First-principles data

LDA gives Si₂CGe (P3m1, trigonal) an atomic volume of 14.6 Å³ per atom.
rev-vdW-DF2 predicts that intermetallic RhCo (P6̄m2, hexagonal) has an atomic volume of 12.5 Å³ per atom.
EAM (force field) gives intermetallic NiCu₂Al (F4̄3m, cubic) (at a pressure of 3 GPa) a softest optical mode frequency at q = 0 (negative if unstable) of 178.5 1/cm.
PET-MAD-S 1.6 (machine-learned potential) gives RuIrSi4 (R-3m) (+1% biaxial strain in the (0001) plane, other dimensions held) (remark: doubtful: it relaxed to a cell whose proportions differ from the given one's by over 8%) an E(ε) − E(0) of 3.297 meV atom⁻¹ and a mean biaxial stress (tension positive) of 3.387 GPa.
rev-vdW-DF2 predicts that SnSiO₄ (Cmmm, orthorhombic) (sheared by +2.25% between the [001] and [010] axes) has a directional harmonic mean hole mass ⟨1/m_h*⟩⁻¹ of 1.553 m_0, an E(ε) − E(0) of 1.140 meV atom⁻¹ and a τ of 1.583 GPa.
PBEsol gives SrAl₂Te₄ (strontium aluminum telluride) (I422, tetragonal) a softest optical mode frequency at q = 0 (negative if unstable) of 36.10 1/cm.
GW (G0W0 from PBE) predicts that Al₃As₂Sb (I4̄m2, tetragonal) has a theoretical smallest direct gap of 1.881 eV.
rigid-ion Morse (force field) predicts that TiSiO4 (P2) (-3% biaxial strain in the (100) plane) has an atomic volume of 14.7 Å³ per atom.
r2SCAN gives NaCl-type CsCl (remark: without LO-TO splitting) an ω_max(Γ) of 102 1/cm. Measurements on CsCl (Pm-3m) find a highest zone-centre phonon of 101 cm⁻¹ (film, far-infrared transmission).
HSE06@PBE predicts that HfSnSiGeO8 (I-4m2) has a theoretical bandgap energy of 4.36 eV.
HSE06@PBE predicts that Ga₄TeSe₂S (P3m1, trigonal) ((0001) biaxial strain, ε_∥ = -3.6%, ε_⊥ = 0) has a theoretical smallest direct gap of 1.248 eV.
GFN1-xTB (tight binding) gives GaAl₂As₃ (gallium aluminum arsenide) (P3m1, trigonal) an atomic volume of 22.4 Å³ per atom.
LDA predicts that SrCaZr2O6 (I-42m) (remark: doubtful: it includes the strain energy of another functional's geometry) has a heat of formation of -3.67 eV/atom.
revTPSS gives CsCl-type TiRh an atomic volume of 14.6 Å³ per atom. In the lab, TiRh (P4/mmm) shows a volume of 14.95 Å³/atom (diffraction).
PBEsol predicts that Sc₂GaB₃N₆ (Cm, monoclinic) (remark: doubtful) has an electron effective mass m* of 0.72 m_0.
PBEsol predicts that intermetallic BaCdSn₂ (Amm2, orthorhombic) has an atomic volume of 33.1 Å³ per atom.
GFN1-xTB (tight binding) gives SiGe (P3m1) (+3.6% uniaxial strain along [11-20], other dimensions held) a softest optical mode frequency at q = 0 (negative if unstable) of 48.95 1/cm.
r2SCAN+D3(BJ) predicts that BaCaO₂ (barium calcium oxide) (P6̄m2, hexagonal) has an atomic volume of 17.0 Å³ per atom.
SevenNet-0 (machine-learned potential) predicts that InSbOF5 (C2/m) has a softest optical mode frequency at q = 0 (negative if unstable) of 29.14 1/cm.
r2SCAN gives TiSi3O8 (P3m1) (+3% biaxial strain in the (10-10) plane) (remark: doubtful) an E(ε) − E(0) of 20.16 meV atom⁻¹.
PET-OMat-S+D3(BJ) (machine-learned potential) predicts that K₂TaNbO₆ (potassium tantalum niobium oxide) (R3m, rhombohedral) (at a pressure of 4 GPa) has an atomic volume of 12.7 Å³ per atom.
PBE predicts that BaAl2TiO6 (P21/m) has an electron effective mass m* of 1.00 m_0.
r2SCAN predicts that Mg₂GeO₄ (P3̄m1, trigonal) (under biaxial strain of +1% in the (0001) plane) has a directional harmonic mean hole mass ⟨1/m_h*⟩⁻¹ of 4.221 m_0.
LDA predicts that CdZnSSe (Pmm2) (+1.6% biaxial strain in the (001) plane) has a directional harmonic mean hole mass ⟨1/m_h*⟩⁻¹ of 0.183 m_0.